We ran PET-OMat-S (machine-learned potential) on monoclinic Ga1 Ge1 Sc1 Te1 (P2_1/m) (m/n superlattice, m = 2, n = 2) and found that its formation energy from the elements is -0.47 eV/atom.

When orthorhombic Ir5 Ta3 Ti3 W1 (Cmm2) (m/n superlattice, m = 1, n = 1) is calculated with SevenNet-0 (machine-learned potential) (remark: doubtful: it relaxed to a cell whose proportions differ from the given one's by over 8%), the formation energy from the elements is -0.64 eV/atom.

When orthorhombic Fe1 Mn1 Mo2 V4 (Pmm2) is calculated with r2SCAN meta-GGA (remark: doubtful: the cells may be in different spin or electronic states, so their differences needn't come from the stated change), the formation energy from the elements is -0.06 eV/atom.

When Zr2Co (I4/mcm) is measured, the formation enthalpy is -79.19 kJ/mol (298 K, direct synthesis calorimetry). When Zr2Co (I4/mmm) is calculated with MACE-MPA-0 (machine-learned potential), the formation energy from the elements is -0.18 eV/atom.

When orthorhombic ordered Hf0.5Ti0.5In0.5Al0.25Ga0.25 (Pmm2) (m/n superlattice, m = 1, n = 1) is calculated with HSE12s+SOC, the calculated band-gap energy is 0.00 eV.

When monoclinic Co1 Ga3 Mg2 Rh1 (P2/m) (m/n superlattice, m = 2, n = 2) is calculated with r2SCAN meta-GGA, the average volume per atom is 15.9 Å^3/atom.

When trigonal ordered Ta0.5Nb0.5Ir3 (P-3m1) (m/n superlattice, m = 2, n = 2) is calculated with GGA-PBEsol, the average volume per atom is 14.6 Å^3/atom.

We ran HSE12s+SOC on tetragonal Co1 Ir2 Ni1 (I-4m2) and found that its mean density of states in a window of roughly ±0.4 eV centred on EF is 0.586 states/eV per atom.

When TaZrInAl (P4mm) is calculated with PET-OMAD-S (machine-learned potential), the average volume per atom is 18.7 Å^3/atom.

We ran LAK on orthorhombic Pb1 Ti2 (Cmcm) and found that its mean density of states in a window of roughly ±0.4 eV centred on EF is 1.044 states/eV per atom.

When Ti2SeS (P-6m2) (1 + 1 superlattice) is calculated with r2SCAN meta-GGA, the average volume per atom is 16.0 Å^3/atom.

When tetragonal ordered Ba0.5Sr0.5CdSb2 (P4/nmm) (m/n superlattice, m = 2, n = 2) is calculated with r2SCAN meta-GGA, the D_calc is 6.232 g/cm3, the avg. NN distance rNN is 3.150 Å, the a-axis lattice constant is 4.530 Å, the lattice parameter c is 24.32 Å, the average distance from Ba to its 12 nearest neighbors is 3.775 Å and the average distance from Sr to its 12 nearest neighbors is 3.647 Å.

When tetragonal ordered Mn2CoSn0.5Si0.5 (P-4m2) (m/n superlattice, m = 1, n = 1) is calculated with r2SCAN meta-GGA, the total magnetic moment per atom is 1.84 μ_B/atom.

When Cu4Sn2BiSb (P-6m2) (1 + 1 superlattice) is calculated with GGA-PBEsol, the formation energy from the elements is -0.02 eV/atom.

When a free-standing 2D crystal of ordered GaTe0.5Se0.5 (2L, θ = 180°, Se atop Te) is calculated with rev-vdW-DF2 (remark: doubtful), the valence band maximum below the vacuum level is 4.93 eV.

We ran HSE06 hybrid DFT on Fe2MnPt2Ni (P4mm) (remark: not the ground state; doubtful: it includes the strain energy of another functional's geometry) and found that its formation energy from the elements is -0.41 eV/atom.